Calculated properties

α-Si3N4 (space group P31c) (+1.5% biaxial strain in the (11-20) plane) was studied in GFN1-xTB (tight binding), where its E<sub>strained</sub> − E<sub>unstrained</sub> equals 5.570 meV per atom and its average of the two in-plane principal stresses (tension taken as positive) equals 5.124 GPa.
Within PBEsol, Fe<sub>4</sub>CoNi<sub>3</sub> (space group No. 99) (ε<sub>biax</sub> = +2.4% in the (100) plane) is found to have a c-axis lattice parameter of 14.85 Å, a volumetric mass density of 8.541 g/cm³, a mean NN distance of 2.405 Å, a shortest bond length from Fe to its first coordination sphere of 2.405 Å, a longest center-to-vertex distance in the Fe coordination polyhedron of 2.622 Å and a (100) out-of-plane strain of -1.291 %.
ordered GeS<sub>0.5</sub>Se<sub>0.25</sub>Te<sub>0.25</sub> (space group No. 6) was studied in rev-vdW-DF2, where its heat of formation equals -0.25 eV atom⁻¹.
Tl3AsSe2S (space group Cm) was studied in PBEsol, where its electron band mass equals 0.28 m0.
Within GFN1-xTB (tight binding), Ga3Al2NAs4 (space group R3m) is found to have a frequency of the lowest Γ-point optical mode (negative values denote imaginary frequencies) of 33.54 cm⁻¹.
Within Stillinger-Weber (force field), Zn<sub>7</sub>S<sub>5</sub>Se<sub>2</sub> (space group No. 119) is found to have a frequency of the lowest Γ-point optical mode (negative values denote imaginary frequencies) of 46.74 cm⁻¹.
TiZrO4 (space group R-3m) was studied in PET-OMat-S (machine-learned potential), where its cell volume per atom equals 10.3 Å³ per atom.
Within LDA, SrZrFe<sub>4</sub> (space group No. 216) (moments aligned ferromagnetically) is found to have a density of states within about 0.2 eV of the Fermi energy of 1.203 states/eV per atom, an electron spin polarization in an energy window around E<sub>F</sub> of -24.38 % and a largest on-site spin moment of 1.976 μ_B.
In the lab, GaAs (F-43m) shows a volume of 22.59 Å³/atom (diffraction). Within PBE+D4, wurtzite gallium monoarsenide is found to have a cell volume per atom of 22.7 Å³ per atom.
Measurements on NbFeSb (F-43m) find a band gap of 0.41 eV (room-temperature FTIR reflectance). Within HSE06, niobium iron antimonide (space group No. 216) is found to have a calculated band gap of 1.22 eV.
Measurements on TiO2 (phase not stated) find a band gap of 3.0 eV (298 K). baddeleyite-type TiO2 (space group P21/c) was studied in HSEsol, where its calculated band gap equals 3.65 eV.
Within PBEsol, Ta2O5 (space group Cmmm) (remark: doubtful) is found to have an electron band mass of 0.40 m0.
Experiment gives unstrained CdO (rock-salt, Fm-3m) a density of 8.2 g/cm³. zincblende cadmium monoxide (ε<sub>biax</sub> = +0.75% in the (001) plane) was studied in PBEsol, where its volumetric mass density equals 6.524 g/cm³, its mean NN distance equals 2.198 Å, its shortest bond length from O to its first coordination sphere equals 2.198 Å, its longest center-to-vertex distance in the O coordination polyhedron equals 2.198 Å and its (001) out-of-plane strain equals -1.362 %.
Within LAK, CuTlO2 (space group R-3m) (at 6 GPa) (remark: doubtful) is found to have a cell volume per atom of 13.5 Å³ per atom.
TaWN<sub>2</sub> (space group No. 156) was studied in SevenNet-0 (machine-learned potential), where its heat of formation equals -0.57 eV atom⁻¹.
Within PET-OMat-S (machine-learned potential), HfGeW2O10 (space group Pmm2) is found to have a cell volume per atom of 13.1 Å³ per atom.
Within PBE, Co2Si-type dinickel germanide (ε<sub>biax</sub> = -0.75% in the (010) plane) is found to have a cell volume per atom of 11.9 Å³ per atom.
NaBiHf<sub>2</sub>O<sub>6</sub> (space group No. 146) was studied in HSE06, where its calculated direct band gap equals 4.498 eV.
In experiments on Li2Pd (P6/mmm), the volume is 14.09 Å³/atom (diffraction). Li2Pd (space group R3m) was studied in PET-OMAD-S (machine-learned potential), where its cell volume per atom equals 15.1 Å³ per atom.
rocksalt scandium monobismuthide (space group No. 225) was studied in optB88-vdW, where its calculated band gap equals 0.00 eV.
Within PET-OMAD-S (machine-learned potential), ordered Ga<sub>0.75</sub>Al<sub>0.25</sub>P<sub>0.25</sub>As<sub>0.75</sub> (space group No. 38) (uniaxial [010] strain of -0.8%) is found to have an E<sub>strained</sub> − E<sub>unstrained</sub> of 0.450 meV per atom and an applied uniaxial stress (σ > 0 for tension) of -0.819 GPa.
Within optB88-vdW, a nanosheet of ordered In<sub>0.5</sub>AlGa<sub>0.5</sub>Se<sub>3</sub> (biaxially strained in plane by +1.2%) is found to have a reciprocal of the direction-averaged inverse hole effective mass of 0.540 m0.
hafnium(IV) chloride (space group No. 13) (uniaxial [001] strain of +1%) was studied in LDA (remark: doubtful: the differences between the cells may be largely numerical noise or rounding), where its electron band mass equals 2.62 m0.
Ti2Si3C5 (space group R3m) was studied in r2SCAN, where its cell volume per atom equals 11.4 Å³ per atom.